When ZnO [F-43m] is calculated with DFT-r2SCAN, the volume is 11.8 Å³ per atom. Experiment gives ZnO (P63mc) a volume of 11.90 Å³/atom (293 K, diffraction).
We ran MACE-MPA-0 (machine-learned potential) on MgTa2O6 [C2/m] (remark: doubtful: the cells may differ in a second way, such as a distortion that only some of them made, so their differences needn't come from the stated change) and found that its volume is 12.8 Å³ per atom. In the lab, MgTa2O6 (P42/mnm) shows a volume of 11.38 Å³/atom (diffraction).
We ran optB88-vdW on delafossite PdCoO2 (biaxial ε∥ = -1.6%, (10-10) plane) and found that its volume is 10.4 Å³ per atom.
When MgMn3SeTe3 [C2] is calculated with HISS, the volume is 31.1 Å³ per atom.
When ZrGeSb [P4/nmm] is calculated with SevenNet-l3i5 (machine-learned potential), the volume is 21.5 Å³ per atom.
We ran optPBE-vdW on Fr2K2OCl2 [I4/mmm] and found that its volume is 34.7 Å³ per atom.
We ran PBEsol+D4+SOC on FrRb3Br4 [Cmmm] and found that its volume is 41.3 Å³ per atom.
We ran MS-PBEl on AlPS3Se [P1] (biaxial ε∥ = +0.8%, (001) plane) and found that its volume is 25.5 Å³ per atom.
When CsNaMg2Sb2 [P-3m1] is calculated with DFT-HSE06, the volume is 32.5 Å³ per atom.
When In5GaP6 [C222] is calculated with DFT-r2SCAN, the volume is 24.8 Å³ per atom.
We ran DFT (LDA) on 4H-SnS2 [P6_3mc] and found that its volume is 21.7 Å³ per atom.
We ran r2SCAN+SOC on HfW3 [P4/mmm] and found that its volume is 16.9 Å³ per atom.
We ran DFT-PBEsol on V3Cu [Cmmm] (5 GPa) and found that its volume is 12.2 Å³ per atom.
We ran DFT-PBEsol on MoPt2-type WPt2 and found that its volume is 15.0 Å³ per atom.
When Na2TaBiO6 [R3] is calculated with PET-OMat-S (machine-learned potential), the volume is 12.9 Å³ per atom.
When SrNb2Si2C [P4/mmm] is calculated with DFT-PBEsol, the volume is 17.6 Å³ per atom.